akimotoite (MgSiO3) (space group No. 148), uniaxially strained by +4.5% along [0001], zero transverse strain by N12-SX => calculated VBM–CBM gap 8.1 eV; vs experiment: unstrained MgSiO3 (enstatite, Pbca): band gap = 8.8 eV (300 K, normal-incidence specular reflectance)
Zn2RbBO3Cl2 (space group No. 155) by DD-RSH-CAM+SOC => calculated VBM–CBM gap 8.6 eV; vs experiment: optical gap = 6.25 eV (UV absorption edge)
HgSn2O2Cl2 (space group No. 12) by LDA (remark: doubtful: it relaxed to a cell whose proportions differ from the given one's by over 8%) => calculated VBM–CBM gap 1.6 eV
Al5As4Sb (space group No. 44) by LDA => calculated VBM–CBM gap 0.9 eV